DFT results

1. Ba-Au-Sn compound BaAu₂Sn₂ [I4/mmm, no. 139], +1.5% shear strain between [110] and [001]: r2SCAN (remark: without LO-TO splitting) ω_max(Γ) 136 cm-1
2. KBa₂AsO₅ [Immm, no. 71]: PBEsol direction-averaged optical dielectric constant 4.125, long-wavelength index of refraction (isotropic average) 2.031
3. Rb3Na3As2 [R-3m]: r2SCAN formation energy per atom -0.43 eV/atom
4. barium calcium nitride BaCaN₄ [C2, no. 5], -1% biaxial strain in the (001) plane: r2SCAN unit cell dimension a 6.607 Å, cell parameter along the b axis 4.131 Å, lattice parameter c 6.963 Å, crystallographic density Dx 4.203 g/cm^3, avg. NN distance rNN 1.639 Å, shortest Ca nearest-neighbour distance 2.328 Å
5. BaAg₂SiSe₄ [I4̄2m, no. 121], +1% biaxial strain in the (001) plane: LDA strain energy Es 1.443 meV/atom, avg. in-plane stress (+ = tension) 0.961 GPa
6. Sr-Pd-Cd compound SrPdCd₄ [P6̄m2, no. 187]: PBEsol (remark: without LO-TO splitting) ω_max(Γ) 187 cm-1
7. HfTaNbC2 [Imm2]: MACE-MPA-0 (machine-learned potential) (remark: without LO-TO splitting) ω_max(Γ) 640 cm-1
8. SrNbNO₂ [P4mm, no. 99]: HSEsol computed direct band gap 3.273 eV; vs experiment: SrNbNO2 (perovskite, I4/mcm): band gap 1.8 eV (powder, UV-vis diffuse reflectance spectroscopy)
9. MgZn5Te6 [Pmm2]: N12 computed direct band gap 1.414 eV
10. zirconium titanium tin sulfide ZrTiSnS₆ [P3m1, no. 156], -1% uniaxial strain along [11-20]: PET-OMAD-S+D3(BJ) (machine-learned potential) strain energy Es 0.764 meV/atom, uniaxial normal stress (compression negative) -1.293 GPa
11. magnesium mercury zinc sulfide Mg₃Hg₂ZnS₆ [P3m1, no. 156]: HSE06 crystallographic density Dx 4.342 g/cm^3, avg. NN distance rNN 2.455 Å, unit cell dimension a 4.049 Å, lattice parameter c 19.71 Å, mean Mg-site bond distance (CN = 4) 2.457 Å
12. ScTe [P63/mmc], at 1.5 GPa: HSE06 lowest zone-centre optic mode frequency (negative when imaginary) 78.66 cm-1